Computed values

Task: estimate the rev-vdW-DF2 result for GaBS2 (P3m1).
Answer: volume 17.4 Å³ per atom

Q: What does r2SCAN+rVV10 give for orthorhombic LuTe2 (lutetium telluride) (Immm, No. 71)?
A: The volume is 28.8 Å³ per atom.

Q: What does r2SCAN+rVV10 give for orthorhombic CsNaHfF6 (cesium sodium hafnium fluoride) (Pnma, No. 62)?
A: The volume is 17.2 Å³ per atom.

Q: What does DFT-PBEsol give for tetragonal KNiP3 (potassium nickel phosphide) (I-4m2, No. 119)?
A: The volume is 19.2 Å³ per atom.

Task: estimate the DFT-r2SCAN result for Mn2ZnH (I-4m2).
Answer: volume 11.4 Å³ per atom

Task: estimate the r2SCAN+rVV10 result for cubic MgAl2Te4 (magnesium aluminum telluride) (Fd-3m, No. 227).
Answer: volume 28.7 Å³ per atom

Task: estimate the DFT-r2SCAN result for monoclinic N12 Na2 Zn1 (C2/m, No. 12).
Answer: volume 14.3 Å³ per atom

Q: What does DFT-r2SCAN give for tetragonal intermetallic CaAg2 (I4/mmm, No. 139)?
A: The volume is 22.0 Å³ per atom.
In the lab, CaAg2 (Imma) shows a volume of 23.05 Å³/atom (diffraction).

Task: estimate the r2SCAN+rVV10 result for monoclinic Ga2 Se1 Te2 (Cc, No. 9).
Answer: volume 29.4 Å³ per atom

Task: estimate the HSE06+D3 result for orthorhombic tantalum oxide tribromide (TaOBr3) (Immm, No. 71).
Answer: volume 26.4 Å³ per atom

Q: What does DFT-r2SCAN give for ThCoAsN (P4/nmm)?
A: The volume is 17.1 Å³ per atom.

Task: estimate the DFT-r2SCAN result for BaIrIn2 (Cmcm).
Answer: volume 26.3 Å³ per atom
In the lab, it shows a volume of 25.71 Å³/atom (diffraction).

Q: What does r2SCAN+rVV10 give for triclinic Ca1 H1 I1 O4 (P1, No. 1)?
A: The volume is 14.0 Å³ per atom.

Q: What does r2SCAN+rVV10 give for cubic CsTlF2 (cesium thallium fluoride) (Fm-3m, No. 225)?
A: The volume is 21.0 Å³ per atom.

Q: What does DFT-r2SCAN give for LaSb2 (Cmcm)?
A: The volume is 30.1 Å³ per atom.

Task: estimate the DFT-HSE06 result for monoclinic S2 Se1 Sn3 (P2_1, No. 4).
Answer: volume 26.9 Å³ per atom

Q: What does DFT-r2SCAN give for tetragonal caesium perrhenate (I4_1/amd, No. 141)?
A: The volume is 21.5 Å³ per atom.

Q: What does DFT-r2SCAN give for orthorhombic Au3 Bi2 Ge1 Li3 (Imm2, No. 44)?
A: The volume is 21.2 Å³ per atom.

Task: estimate the DFT-r2SCAN result for monoclinic F1 I1 O3 Pb1 (Pm, No. 6).
Answer: volume 16.9 Å³ per atom

Task: estimate the DFT-r2SCAN result for tetragonal N1 Sb1 Th1 (I4/mmm, No. 139).
Answer: volume 23.6 Å³ per atom

Task: estimate the DFT-PBE result for cubic LiSnSb (lithium tin antimonide) (F-43m, No. 216).
Answer: volume 24.6 Å³ per atom

Task: estimate the r2SCAN+rVV10 result for monoclinic Sr2Ni5Si3 (strontium nickel silicide) (P2_1/m, No. 11).
Answer: volume 16.9 Å³ per atom

Q: What does r2SCAN+rVV10 give for monoclinic Bi1 Br2 F6 Ta1 (C2, No. 5)?
A: The volume is 18.5 Å³ per atom.

Task: estimate the r2SCAN+rVV10 result for monoclinic Ag2 As1 S4 Tm1 (Cm, No. 8).
Answer: volume 20.1 Å³ per atom